With PBEsol, we obtain for NaCl-type barium sulfide a mean κ_lat (T = 300 K) of 7.396 W m⁻¹ K⁻¹ and an average lattice thermal conductivity of the isotopically pure crystal at room temperature of 7.436 W m⁻¹ K⁻¹. With PET-OMat-S (machine-learned potential), we obtain for diamond (carbon) (under 8 GPa pressure) a mean κ_lat (T = 300 K) of 2371 W m⁻¹ K⁻¹ and an average lattice thermal conductivity of the isotopically pure crystal at room temperature of 3316 W m⁻¹ K⁻¹. As measured, C (diamond, Fd-3m) at ambient pressure has a thermal conductivity of 2000 W/(m K) (type I). Calculations on spinel CdAl2S4 in Fd-3m with PET-OMAD-S (machine-learned potential) yield a mean κ_lat (T = 300 K) of 7.057 W m⁻¹ K⁻¹ and an average lattice thermal conductivity of the isotopically pure crystal at room temperature of 7.139 W m⁻¹ K⁻¹. With PET-OMAD-S (machine-learned potential), we obtain for beta-cristobalite silica in I-42d a mean κ_lat (T = 300 K) of 10.54 W m⁻¹ K⁻¹, a lattice contribution to the thermal conductivity normal to the c axis at room temperature of 10.93 W m⁻¹ K⁻¹, a κ_ph ∥ c at room temperature of 9.756 W m⁻¹ K⁻¹ and an average lattice thermal conductivity of the isotopically pure crystal at room temperature of 10.55 W m⁻¹ K⁻¹. Measurements on SiO2 (amorphous, fused silica (transparent)) find a thermal conductivity of 1.38 W/(m K). Measurements on SiO2 (low quartz, P3121) find a thermal conductivity of 10.4 W/(m K) (single crystal, along c, 298 K). Measurements on SiO2 (quartz, P3121) find a thermal conductivity of 7.44 W/(m K) (single crystal, in the basal plane, 255.4 K). With PET-OMat-S (machine-learned potential), we obtain for Li4SeS in R-3m (1:1 superlattice) a mean κ_lat (T = 300 K) of 6.428 W m⁻¹ K⁻¹, a lattice contribution to the thermal conductivity normal to the c axis at room temperature of 6.994 W m⁻¹ K⁻¹, a κ_ph ∥ c at room temperature of 5.297 W m⁻¹ K⁻¹ and an average lattice thermal conductivity of the isotopically pure crystal at room temperature of 6.728 W m⁻¹ K⁻¹. Calculations on antifluorite sodium sulfide (under 4 GPa pressure) with PET-MAD-S 1.6 (machine-learned potential) yield a mean κ_lat (T = 300 K) of 16.14 W m⁻¹ K⁻¹ and an average lattice thermal conductivity of the isotopically pure crystal at room temperature of 16.22 W m⁻¹ K⁻¹. With PET-OMat-S (machine-learned potential), we obtain for zinc oxide (ZnO) in F-43m a mean κ_lat (T = 300 K) of 55.08 W m⁻¹ K⁻¹ and an average lattice thermal conductivity of the isotopically pure crystal at room temperature of 60.84 W m⁻¹ K⁻¹. Measurements on ZnO (wurtzite, P63mc) find a thermal conductivity of 0.54 W/(cm K), or 54 W/(m K) (approximate value). With PET-MAD-S 1.6+D3(BJ) (machine-learned potential), we obtain for Ga2AlAs3 in Imm2 a mean κ_lat (T = 300 K) of 35.19 W m⁻¹ K⁻¹ and an average lattice thermal conductivity of the isotopically pure crystal at room temperature of 35.75 W m⁻¹ K⁻¹. With PBEsol, we obtain for cubic boron arsenide a mean κ_lat (T = 300 K) of 1174 W m⁻¹ K⁻¹ and an average lattice thermal conductivity of the isotopically pure crystal at room temperature of 1342 W m⁻¹ K⁻¹. As measured, it has a thermal conductivity of 1200 W/(m K) (zincblende, single crystal, two-step CVT growth). Calculations on w-BN in P63mc (+2.25% shear strain between [11-20] and [0001]) with PET-OMAD-S (machine-learned potential) yield a mean κ_lat (T = 300 K) of 659.9 W m⁻¹ K⁻¹, a lattice contribution to the thermal conductivity normal to the c axis at room temperature of 678.2 W m⁻¹ K⁻¹, a κ_ph ∥ c at room temperature of 623.2 W m⁻¹ K⁻¹ and an average lattice thermal conductivity of the isotopically pure crystal at room temperature of 1138 W m⁻¹ K⁻¹. In experiments on unstrained BN (P63/mmc), the thermal conductivity is 4.8 W/(m K) (along c, 295 K, time-domain thermoreflectance). In experiments on unstrained BN (cubic, F-43m), the thermal conductivity is 740 W/(m K) (296 K). In experiments on unstrained BN (h-BN, P63/mmc), the thermal conductivity is 602 W/(m K) (in the basal plane, 298 K, trilayer, uncertainty 247). With PET-OMat-S (machine-learned potential), we obtain for LiCdPS4 in I-4 a mean κ_lat (T = 300 K) of 1.998 W m⁻¹ K⁻¹, a lattice contribution to the thermal conductivity normal to the c axis at room temperature of 1.918 W m⁻¹ K⁻¹, a κ_ph ∥ c at room temperature of 2.157 W m⁻¹ K⁻¹ and an average lattice thermal conductivity of the isotopically pure crystal at room temperature of 2.007 W m⁻¹ K⁻¹. With PBEsol, we obtain for zinc-blende AlP in F-43m a mean κ_lat (T = 300 K) of 87.14 W m⁻¹ K⁻¹ and an average lattice thermal conductivity of the isotopically pure crystal at room temperature of 87.14 W m⁻¹ K⁻¹. In experiments on AlP (F-43m), the thermal conductivity is 0.9 W/(cm K) (300 K).